HSE06@PBE gives Ba2YNbO6 (Fm-3m) (+1.5% biaxial strain in the (001) plane) a calculated direct gap E_g,dir of 4.773 eV. Measurements on unstrained Ba2YNbO6 (Fm-3m) find a band gap of 3.8 eV (powder, diffuse reflectance).
PET-OMat-S (machine-learned potential) predicts that Ni3AuCu2Sn2 (No. 6) (+1.2% biaxial strain in the (001) plane) has a cell volume per atom of 15 Å^3/atom.
SevenNet-l3i5 (machine-learned potential) gives InAl3O6 (Cm) (-0.8% biaxial strain in the (001) plane) a strain energy per atom of 0.556 meV atom⁻¹ and an average in-plane stress (σ_xx + σ_yy)/2 (tensile > 0) of -1.078 GPa.
r²SCAN+rVV10 predicts that BiVSe4 (No. 65) has a calculated band-gap energy of 0.0 eV.
r2SCAN meta-GGA gives Cd3MgZn2O6 (P31m) (+0.5% uniaxial strain along [11-20]) a cell volume per atom of 14 Å^3/atom.
PET-OMat-S (machine-learned potential) gives ScSbSeTe2 (No. 8) a lowest ω_opt(Γ) (< 0 if imaginary) of 40.87 cm-1.
DFT (PBE) gives half-Heusler YNiBi (No. 216) (remark: without LO-TO splitting) a highest Γ-point phonon frequency of 174 cm-1.
HSE06 hybrid DFT predicts that a 2D sheet of ZnBi2Te4 has a calculated band-gap energy of 1.0 eV.
PBE+D3(BJ) gives MoAsI (Pnma) (+1% biaxial strain in the (001) plane, other dimensions held) an avg. NN distance r_NN of 2.624 Å, a shortest As–neighbor distance in the first coordination shell of 2.586 Å and a longest As bond length in the first coordination shell of 2.887 Å.
DFT (PBE) predicts that Bi4As (No. 139) has a lattice parameter a of 3.824 Å, a length of lattice vector c of 20.12 Å, a calculated density of 10.28 g/cc and an avg. NN distance r_NN of 3.239 Å.
PBE+D3(BJ) predicts that HfSSe (No. 11) (-1.6% uniaxial strain along [001]) has a calculated band-gap energy of 0.5 eV.
DFT (PBE) gives Eu2STe (P4/mmm) an avg. Fermi velocity v_F of 1.432 10⁵ m/s and a max. atomic spin moment m_s of 6.778 μB.
revTPSS predicts that LaAlSi (I41md) (on the lattice of LaAlGe) (remark: doubtful) has a near-Fermi-level density of states (DOS, window half-width ≈ 0.2 eV) of 0.175 states/eV per atom.
DFT (PBE) gives Ti2Nb3N5 (No. 166) (-0.5% biaxial strain in the (11-20) plane) a cell volume per atom of 10 Å^3/atom.
DFT (PBEsol) gives Hf3SnO8 (I-42m) a hole effective mass (harmonic mean over directions) of 1.447 m_e.
HSE06 hybrid DFT predicts that GeZn6O7 (No. 12) has a calculated direct gap E_g,dir of 2.614 eV.
PBE+D3(BJ) predicts that ordered CdTe0.75Se0.25 (No. 215) (+3% biaxial strain in the (111) plane) has a lowest ω_opt(Γ) (< 0 if imaginary) of 36.13 cm-1.
PET-OMat-S (machine-learned potential) gives PtPdNi2Si4 (No. 6) a cell volume per atom of 14 Å^3/atom.
DFT (PBE) predicts that HfTiN2 (P4/mmm) (on the lattice of HfZrN2) has a calculated band-gap energy of 0.0 eV.
LAK gives ordered W0.5Mo0.5O3 (No. 139) (remark: doubtful: it includes the strain energy of another functional's geometry) a ΔE_f of -2.2 eV per atom.
DFT-LDA predicts that SnS (No. 186) has a near-Fermi-level density of states (DOS, window half-width ≈ 0.2 eV) of 0.086 states/eV per atom.
r2SCAN meta-GGA predicts that WFe2B3 (No. 12) (remark: doubtful: it includes the strain energy of another functional's geometry) has a ΔE_f of -0.2 eV per atom.
rev-vdW-DF2 gives Ge3Cl8 (No. 14) (+1.6% uniaxial strain along [010]) a cell volume per atom of 25 Å^3/atom.
DFT (PBEsol) predicts that ilmenite ZnSnO3 has a C33 of 213.3 GPa and a C44 of 27.60 GPa.
DFT (PBEsol) gives ordered Ta0.75Nb0.25C (No. 65) (+1% biaxial strain in the (001) plane) a near-Fermi-level density of states (DOS, window half-width ≈ 0.2 eV) of 0.333 states/eV per atom, a strain energy per atom of 4.307 meV atom⁻¹ and an average in-plane stress (σ_xx + σ_yy)/2 (tensile > 0) of 6.625 GPa.
r²SCAN+D3(BJ) gives WMo3Se3Te5 (No. 6) (+1.5% biaxial strain in the (001) plane) a lattice parameter a of 6.180 Å, a b-axis length of 3.467 Å, a length of lattice vector c of 13.53 Å, a calculated density of 7.712 g/cc, an avg. NN distance r_NN of 2.664 Å and a shortest Mo–neighbor distance in the first coordination shell of 2.614 Å.
PET-OMat-S (machine-learned potential) gives ordered NiSi0.25Ge0.75 (No. 31) (remark: without LO-TO splitting) a highest Γ-point phonon frequency of 362 cm-1.
HSE06 hybrid DFT predicts that Mg3P2 (P-3m1) has a calculated band-gap energy of 1.8 eV. In experiments on Mg3P2 (Ia-3), the band gap is 1.6 eV (approximate value).
PET-OMat-S (machine-learned potential) predicts that Ga4B3Sb7 (No. 160) has a G_VRH of 33.71 GPa, an aggregate Young's modulus Y (VRH) of 84.73 GPa, a C11 of 100.8 GPa, a C12 of 31.34 GPa, a C13 of 33.27 GPa and a C33 of 128.2 GPa.
DFT (PBEsol) predicts that Al3Ta2N3O4 (No. 119) has a near-Fermi-level density of states (DOS, window half-width ≈ 0.4 eV) of 0.110 states/eV per atom.
DFT (PBEsol) gives TaMn2 Laves phase (-3% biaxial strain in the (10-10) plane, other dimensions held) (remark: doubtful) a magnetic moment of 0.0 μB/atom.
DFT-LDA predicts that L1₁-ordered CuPt (on the lattice of NiPt) has a near-Fermi-level density of states (DOS, window half-width ≈ 0.2 eV) of 0.429 states/eV per atom and an avg. Fermi velocity v_F of 7.292 10⁵ m/s.